* trigonal ScGe$_2$SbTe$_5$ (P3m1), neutral interstitial H, 36-atom host supercell, chemical potentials taken from the elemental phases: LDA (remark: doubtful: it includes the strain energy of another functional's geometry) formation energy E$_f$ 0.85 eV
* tetragonal RbCu$_4$S$_3$ (P4/mmm), Se substitutional on S (8-fold site), 1 in every 12 substituted: MACE-MPA-0 (machine-learned potential) energy of substitution 0.05 eV
* hexagonal indium (In) (P6$_3$/mmc), (10$\bar{1}$0) surface plane, 14.5 Å thick layer: SCAN average DOS within approximately ±0.2 eV of the Fermi level 0.452 states/eV per atom
* orthorhombic MoCo$_2$B$_4$ (Immm): LDA V/N 7.9 Å³ per atom; vs expt.: volume = 8.34 Å³/atom (diffraction)
* triclinic Ba$_3$SrSn$_4$O$_8$ (P1): PBEsol directional harmonic mean hole mass ⟨1/m$_h$*⟩⁻¹ 0.840 m_e, BaSnO$_2$–SrSnO$_2$ mixing energy (P21/c endmembers as reference) 5.388 meV per atom
* tetragonal ordered Na$_2$S$_{0.5}$Se$_{0.5}$(101) surface (P4/mmm), 7.7 Å thick layer: HSE06@PBE E$_{vac}$ − E$_{CBM}$ 1.58 eV
* orthorhombic MoMn(010) surface (Cmmm), 8.5 Å thick layer: PBEsol work function φ 4.72 eV
* CuAu-ordered In$_{0.5}$Ga$_{0.5}$Sb, Ru substitutional on Ga, 1 in every 8 substituted: SevenNet-0 (machine-learned potential) energy of substitution 1.55 eV
* monoclinic In$_2$Al$_2$P$_2$SbAs (Pm): B3LYP (remark: doubtful: it includes the strain energy of another functional's geometry) InAlPAs–InAlPSb mixing energy (Pm endmembers as reference) -10.83 meV per atom
* monoclinic magnesium metagermanate (MgGeO$_3$) (C2/m): r²SCAN (remark: doubtful: it includes the strain energy of another functional's geometry) formation enthalpy -2.37 eV per atom; vs expt.: MgGeO3 (phase not stated): formation enthalpy = -1208.3 kJ/mol, or -2.5046 eV/atom (298 K)
* HfZr3Nb2N6 (P-6m2), neutral N vacancy (site 1 of 3), 48-atom cell, from the pure elements: r²SCAN formation energy E$_f$ 3.64 eV
* tetragonal sodium tetrathiostannate (Na$_4$SnS$_4$) (P$\bar{4}$2$_1$c), (001) surface plane, 13.9 Å thick layer: r²SCAN E$_{vac}$ − E$_{CBM}$ 3.59 eV
* PbSb$_2$Te$_4$, Al substitutional on Pb in a sheet, 1 in every 4 substituted: MS2 (remark: doubtful: it includes the strain energy of another functional's geometry) energy of substitution 0.58 eV
* Y2CH2 (P-3m1): PET-OMAD-S (machine-learned potential) V/N 13.5 Å³ per atom; vs expt.: volume = 13.88 Å³/atom (diffraction)
* HfNbS4 (P2/m): PBE+D3(BJ) average DOS within approximately ±0.2 eV of the Fermi level 0.386 states/eV per atom
* rhombohedral In$_2$NSb(11$\bar{2}$0) surface (R3m), 5.8 Å thick layer: PBE average DOS within approximately ±0.2 eV of the Fermi level 0.222 states/eV per atom
* AlGa2As3 (P3m1), (11-20) surface, 6.0 Å film: r²SCAN E$_{vac}$ − E$_{CBM}$ 4.83 eV
* TaNbCo6 (P4/mmm), neutral Co vacancy (next to 8 Co and 4 Nb), 32-atom cell: r2SCAN+rVV10 average DOS within approximately ±0.4 eV of the Fermi level 0.931 states/eV per atom
* hexagonal close-packed technetium(10$\bar{1}$0) surface, 14.1 Å thick layer: rev-vdW-DF2 (remark: doubtful) average DOS within approximately ±0.2 eV of the Fermi level 1.046 states/eV per atom
* TaMoN2 (P-3m1), neutral Mo vacancy, 36-atom cell: PBE average outward movement of the atoms coordinating the defect site 0.051 Å, greatest distance moved by any host atom 0.164 Å
* hexagonal ordered Ta$_{0.5}$Nb$_{0.5}$C (P$\bar{6}$m2), neutral interstitial B, 48-atom host supercell, chemical potentials taken from the elemental phases: LDA formation energy E$_f$ 2.18 eV
* monoclinic AlBN$_2$ (Cm), C substitutional on N (4-fold site), 1 in every 16 substituted: LAK (remark: doubtful: it includes the strain energy of another functional's geometry) energy of substitution 3.83 eV
* tetragonal KLaRuO$_4$ (I4mm), N substitutional on O (next to 1 Ru), biaxial ε$_∥$ = +3% on (001), 25% N: r²SCAN average DOS within approximately ±0.4 eV of the Fermi level 0.792 states/eV per atom
* magnesium oxide (MgO), (110)-oriented film, thickness of about 10 Å, with substitution of the outermost Mg by Zn: HSE06@PBE ionization potential 7.15 eV